{"formula": "Fe3Mn3Ge2", "sg": "P-6m2", "case": "Al_Ge (site 1 of 2), 1 out of 6", "xc": "r2SCAN+rVV10", "density of states within about 0.4 eV of the Fermi level [states/eV per atom]": 0.708, "spin polarisation near the Fermi level [%]": -36.34, "net spin moment of the cell [μB]": 53.18, "largest spin moment on one atom [μB]": 3.421}
{"formula": "β-TeI", "case": "isolated sheet, 1 layer thick", "xc": "HSE06+D3(BJ)", "calculated band gap [eV]": 1.74, "experimental value": "bulk TeI (β, C2/m): band gap 0.78 eV (single crystal, thermal gap from conductivity, electrical conductivity vs temperature)"}
{"formula": "GaIn3PAs3(11-20) surface", "sg": "P3m1", "case": "4.2 Å thin film", "xc": "DFT-r2SCAN", "calculated smallest direct gap [eV]": 2.115}
{"formula": "PbIr2Y5", "sg": "Fmmm", "case": "neutral V_Ir (site 2 of 2), 32-atom supercell", "xc": "HISS", "density of states within about 0.4 eV of the Fermi level [states/eV per atom]": 0.722}
{"formula": "wurtzite GaP", "sg": "P63mc", "xc": "DFT-PBEsol", "calculated widest gap near the Fermi level [eV]": 1.291, "calculated gap between filled and empty levels [eV]": 1.291, "experimental value": "GaP (P63mc): band gap 2.19 eV (nanostructure, film, 10 K, photoluminescence excitation)"}
{"formula": "ordered Ge0.75Si0.25", "sg": "P-1", "xc": "DFT-r2SCAN", "lattice constant a [Å]": 3.971, "lattice constant b [Å]": 6.864, "lattice constant c [Å]": 13.14}
{"formula": "AlGa3NAs3", "sg": "Pmm2", "xc": "HISS", "calculated widest gap near the Fermi level [eV]": 0.959, "calculated gap between filled and empty levels [eV]": 0.959}
{"formula": "Cr5B2Ge", "sg": "I4/mcm", "case": "neutral V_B, 32-atom supercell", "xc": "HSEsol", "density of states within about 0.4 eV of the Fermi level [states/eV per atom]": 0.613}
{"formula": "beta1-UK2F6", "case": "Ca_K, x_Ca = 25%", "xc": "DFT-PBEsol", "calculated widest gap near the Fermi level [eV]": 4.715, "calculated gap between filled and empty levels [eV]": 0.000}
{"formula": "UKF6(11-20) surface", "sg": "R-3", "case": "3.8 Å thin film", "xc": "HISS", "calculated band gap [eV]": 6.12}
{"formula": "SnZrHf2Se8", "sg": "P3m1", "xc": "r2SCAN+D3(BJ)", "calculated widest gap near the Fermi level [eV]": 0.677, "calculated gap between filled and empty levels [eV]": 0.677}
{"formula": "Au4Ba3(100) surface", "sg": "Immm", "case": "10.9 Å thin film", "xc": "DFT-HSE06", "remark": "doubtful: it includes the strain energy of another functional's geometry", "surface energy [J/m²]": 0.61}